Calculated properties

Crystal  Symmetry  Case  Method  Remark  Result  observed
HfV3In2C2  P3m1  (11-20) surface, 4.6 Å film  r2SCAN+rVV10  -  density of states within about 0.2 eV of the Fermi level 0.362 states/eV per atom  -
Mn₂MgCl₆  C2/m  freestanding sheet, 2 monolayers  rVV10  not the ground state  ionization energy 6.48 eV  -
CrMgCs₂H₆  P3̄m1  v_Cs×, simulation box of 30 atoms  CAM-B3LYP  -  computed widest gap near the Fermi level 3.057 eV; computed gap between filled and empty levels 0.000 eV; net spin moment of the cell 7 μB; largest spin moment on one atom 2.352 μB  -
GaSrN  P4/nmm  (110) slab, film thickness 10.7 Å  PBEsol  -  surface energy 0.51 J/m²  -
Ti3VN4  Pm-3m  -  SCAN  -  computed band gap 0.00 eV  -
Pt₂Co₅  C2/m  (001) slab, film thickness 11.4 Å  PBEsol  -  work function 4.70 eV  -
Ir4CuAl5  P4/mmm  (110) surface, 4.2 Å film  r2SCAN  -  computed band gap 0.00 eV  -
tricobalt tetraoxide  Fd3̄m  -  HSE06  -  computed widest gap near the Fermi level 3.157 eV; computed gap between filled and empty levels 3.157 eV; largest spin moment on one atom 2.524 μB  ordered moment = 3.4 μB (spinel, for Co, neutron diffraction)
Ag2S  P212121  (001) surface, 3.5 Å film  PBEsol  -  computed band gap 0.51 eV  bulk Ag2S (monoclinic phase I (distorted anti-PbCl2 type), P21/c): band gap = 0.9 eV (synchrotron IR transmission)
ordered Sn₀.₄Ge₀.₆  C2/m  P_Ge (site 2 of 3), 1 out of 18  PET-OMat-S (machine-learned potential)  -  substitution energy 0.32 eV  -
SnSSe  -  As_S in a sheet, 1 out of 12  PBEsol  -  net spin moment of the cell 1 μB; largest spin moment on one atom 0.263 μB  -
GaRh₃  Pmmn  (100) slab, film thickness 4.4 Å  r2SCAN  -  work function 4.83 eV  -